DFT results

SnCd2Ti (space group P4/mmm, No. 123); PBEsol; volume 19 Å³/atom
CdRh3Ca2 (space group R-3m, No. 166); rVV10; density of states within about 0.2 eV of the Fermi level 1.001 states/eV per atom
Bi2SrS4 (space group R-3m, No. 166); LDA; volume 25 Å³/atom
In3BP3As (space group R3m, No. 160); r2SCAN (remark: without LO-TO splitting); top optical phonon 706 cm-1
BaSrCa2P2O (space group I4mm), -1% uniaxial strain along [001]; r2SCAN (remark: without LO-TO splitting); top optical phonon 379 cm-1
GaBiAg2O4 (space group P-3m1, No. 164); r2SCAN (remark: doubtful); lowest optical phonon at the zone centre (negative if imaginary) 21.85 cm⁻¹
BeAg2GeO4 (space group I-4); MACE-MPA-0 (machine-learned potential) (remark: without LO-TO splitting); top optical phonon 741 cm-1
InLiCs2Cl6 (space group P-3m1, No. 164), +1.5% [1-100] uniaxial strain; vdW-DF-cx (remark: without LO-TO splitting); top optical phonon 394 cm-1; vs expt.: unstrained InLiCs2Cl6 (R-3m): highest zone-centre phonon = 321 cm⁻¹ (powder, Raman)
Au2Nb3 (space group I4/mmm, No. 139), (001) biaxial strain, ε = -2.4%; mBEEF; density of states within about 0.2 eV of the Fermi level 0.676 states/eV per atom; energy relative to the unstrained cell 19.04 meV/atom; mean in-plane stress, positive in tension -7.075 GPa
Ra3BaF8 (space group Pm-3m, No. 221); PET-MAD-S 1.6 (machine-learned potential); energy of formation -4.1 eV/atom
SrCaAgP (space group F-43m); r2SCAN (remark: doubtful: the gap is so narrow that the bands may be inverted); hole mass (harmonic mean over directions) 0.104 m_e
CuW5 (space group Cmmm, No. 65); TPSS; density of states within about 0.2 eV of the Fermi level 0.794 states/eV per atom